Computed values

- Pt2Si (I4/mmm), at 8 GPa: DFT (PBEsol) basal-plane ρe-ph at room temperature 4.319 micro-ohm cm, phonon-limited resistivity along the c axis at room temperature 3.265 micro-ohm cm, λep 0.262, electron MFP at room temperature 39.41 nm [expt.: Pt2Si (I4/mmm): resistivity 35.2 μΩ cm (film, 295 K, four-point probe)]
- Ti₂CSn MAX phase: DFT (PBEsol) basal-plane ρe-ph at room temperature 10.94 micro-ohm cm, λep 0.245, electron MFP at room temperature 10.64 nm
- Ti₂Mo₃ (R-3m): DFT (PBEsol) basal-plane ρe-ph at room temperature 29.76 micro-ohm cm, phonon-limited resistivity along the c axis at room temperature 23.20 micro-ohm cm, λep 0.566, electron MFP at room temperature 4.984 nm
- B2 LuAu (Pm-3m), +1.5% biaxial strain in the (001) plane: r2SCAN meta-GGA basal-plane ρe-ph at room temperature 18.93 micro-ohm cm, phonon-limited resistivity along the c axis at room temperature 19.17 micro-ohm cm, λep 0.506, electron MFP at room temperature 6.055 nm
- Hf₂CB (R-3m): DFT (PBEsol) basal-plane ρe-ph at room temperature 8.065 micro-ohm cm, phonon-limited resistivity along the c axis at room temperature 15.36 micro-ohm cm, λep 0.320, electron MFP at room temperature 12.24 nm
- Li3In2 (R-3m): DFT (PBEsol) basal-plane ρe-ph at room temperature 10.10 micro-ohm cm, phonon-limited resistivity along the c axis at room temperature 15.70 micro-ohm cm, λep 0.314, electron MFP at room temperature 14.84 nm
- ScAu₂ (I4/mmm): r2SCAN meta-GGA basal-plane ρe-ph at room temperature 9.478 micro-ohm cm, phonon-limited resistivity along the c axis at room temperature 11.20 micro-ohm cm, λep 0.173, electron MFP at room temperature 16.93 nm
- AlB2-type VB₂, at 10 GPa: DFT (PBEsol) basal-plane ρe-ph at room temperature 7.275 micro-ohm cm, phonon-limited resistivity along the c axis at room temperature 5.458 micro-ohm cm, λep 0.291, electron MFP at room temperature 11.26 nm [expt.: VB2 (AlB2 type, P6/mmm) at ambient pressure: resistivity 23 μΩ cm, resistivity 16 μΩ cm (293 K)]
- NiAs-type SnCu (P6₃/mmc), under uniaxial strain of -1% in the [0001] direction: DFT (PBEsol) basal-plane ρe-ph at room temperature 4.972 micro-ohm cm, phonon-limited resistivity along the c axis at room temperature 6.644 micro-ohm cm, λep 0.322, electron MFP at room temperature 17.15 nm
- B1 ZrN, +3.6% isotropic strain within the (001) plane: DFT (PBEsol) basal-plane ρe-ph at room temperature 18.76 micro-ohm cm, phonon-limited resistivity along the c axis at room temperature 11.76 micro-ohm cm, λep 0.873, electron MFP at room temperature 4.557 nm [expt.: unstrained ZrN (Fm-3m): electron–phonon coupling constant 0.67; unstrained ZrN (NaCl type, Fm-3m): resistivity 13.6 μΩ cm (298 K); unstrained ZrN (rock-salt, Fm-3m): resistivity 13.6 μΩ cm (bulk, approximate)]
- AgSn (P-3m1), constrained to the AgAl lattice: DFT (PBEsol) (remark: doubtful) basal-plane ρe-ph at room temperature 3.959 micro-ohm cm, phonon-limited resistivity along the c axis at room temperature 5.246 micro-ohm cm, λep 0.416, electron MFP at room temperature 15.96 nm
- Nb₂CN (P-6m2), constrained to the Zr₂CN lattice: DFT (PBEsol) basal-plane ρe-ph at room temperature 66.72 micro-ohm cm, phonon-limited resistivity along the c axis at room temperature 56.33 micro-ohm cm, λep 0.863, electron MFP at room temperature 2.292 nm